{"formula": "MoS2", "case": "isolated sheet", "xc": "PBE", "conduction band minimum below the vacuum level [eV]": 4.25}
{"formula": "CeO2(100) surface", "sg": "#141", "case": "6.4 Å slab", "xc": "LDA", "conduction band minimum below the vacuum level [eV]": 3.66, "measured": "CeO2 (Fm-3m): electron affinity = 4 eV (from conduction band minimum versus vacuum)"}
{"formula": "wurtzite AlN(10-10) surface", "case": "8.1 Å slab", "xc": "PBEsol", "conduction band minimum below the vacuum level [eV]": 3.16, "measured": "AlN (wurtzite, P63mc): electron affinity = 1.9 eV (298 K)"}
{"formula": "3R-MoTe2", "sg": "R3m", "case": "sheet, 3 layers", "xc": "HSE06@PBE", "remark": "doubtful", "conduction band minimum below the vacuum level [eV]": 3.60, "measured": "MoTe2 (P63/mmc): electron affinity = 4.14 eV (film, 5.6 nm, UPS valence edge combined with the Tauc gap)"}
{"formula": "InGa2As3", "sg": "I-4m2", "case": "(100) surface, 8.3 Å film", "xc": "rVV10", "conduction band minimum below the vacuum level [eV]": 4.27}
{"formula": "Pb2SnSeTe2(10-10) surface", "sg": "#164", "case": "11.8 Å slab", "xc": "PBE", "conduction band minimum below the vacuum level [eV]": 4.02}
{"formula": "4H-SnS2", "case": "isolated sheet, layer number N = 1", "xc": "PBE+D3", "conduction band minimum below the vacuum level [eV]": 5.59, "measured": "SnS2 (P-3m1): electron affinity = 4.24 eV"}
{"formula": "SnPbSSe", "case": "sheet", "xc": "PBEsol", "conduction band minimum below the vacuum level [eV]": 3.17}